At the GGA-PBEsol level, ordered Al0.5In0.5GaO3 (#164) shows an enthalpy of formation of -2.08 eV per atom.
At the GGA-PBE level, ordered Sn0.125Si0.875 (#160) shows an enthalpy of formation of 0.09 eV per atom.
According to DFT-LDA, wurtzite BP (#186) ((0001)-plane biaxial strain: +1%) has an atomic volume of 11.5 A^3/atom. When unstrained BP (F-43m) is measured, the volume is 11.68 Å³/atom (diffraction).
According to MACE-MPA-0 (machine-learned potential), In2CS (P3m1) (-1% biaxial strain in the (0001) plane) has an atomic volume of 20.7 A^3/atom.
At the PET-OMAD-S (machine-learned potential) level, TiNa4P2O9 (#67) (uniaxially strained by +1% along [001]) shows a min. optical phonon freq. at Γ (imag. as negative) of -99.79 cm-1.
At the GGA-PBEsol level, ZnMnO3 (#155) ((0001)-plane biaxial strain: -3%) shows a CBM effective mass of 3.04 mₑ.
At the SevenNet-0 (machine-learned potential) level, ZrHfSrPbO6 (#216) shows a min. optical phonon freq. at Γ (imag. as negative) of -165.7 cm-1.
At the GGA-PBE level, HfGeO4 (#14) shows a crystal density of 7.798 g/cm3, a mean NN distance of 1.943 angstrom, a lattice parameter along the a axis of 5.560 angstrom, a lattice constant b of 4.683 angstrom, a c-axis length of 5.555 angstrom and a lattice parameter β (conventional cell) of 111.9 deg.
According to SevenNet-l3i5 (machine-learned potential), CSiO4 (#109) has a bulk modulus B of 172 GPa.
According to GGA-PBEsol, Ga2AlBN4 (Cm) has an atomic volume of 9.7 A^3/atom.
According to MACE-MPA-0 (machine-learned potential), AlCoMo (#157) has a min. optical phonon freq. at Γ (imag. as negative) of 67.79 cm-1.
At the GGA-PBE level, NiRhRu (#156) (remark: doubtful) shows a magnetic moment per atom of 0.11 μ_B/atom.